- monoclinic ZnSnO₂ (Pm, no. 6), neutral O vacancy (V_O) (next to 3 Sn and 1 Zn), periodic cell with 32 atoms: HSE06 calculated widest gap near the Fermi level 0.944 eV, calculated gap between filled and empty levels 0.944 eV
- tausonite (STO), Ir dopant on a Ti site (Ir_Ti), substituted fraction x = 1/8: HSE06 (remark: doubtful) calculated widest gap near the Fermi level 0.892 eV; vs measured: undoped SrTiO3 (perovskite, Pm-3m): band gap = 3.3 eV
- orthorhombic Zn₂PN₃ (Cmc2₁, no. 36), Ni dopant on a P site (Ni_P), Ni doping level: 25%: DD-PBE0 calculated widest gap near the Fermi level 2.035 eV, calculated gap between filled and empty levels 1.141 eV, net spin moment of the cell 1 μB, largest spin moment on one atom 0.727 μB; vs measured: undoped Zn2PN3 (Cmc21): band gap = 3.8 eV (powder, 295 K, diffuse reflectance)
- tetragonal rubidium hexabromotellurate (I4/m, no. 87), S dopant on a Br site (S_Br) (1-fold site), substituted fraction x = 1/24: r2SCAN calculated widest gap near the Fermi level 1.806 eV, calculated gap between filled and empty levels 0.225 eV; vs measured: undoped Rb2TeBr6 (Fm-3m): optical gap = 2.07 eV (powder, UV-visible absorption edge)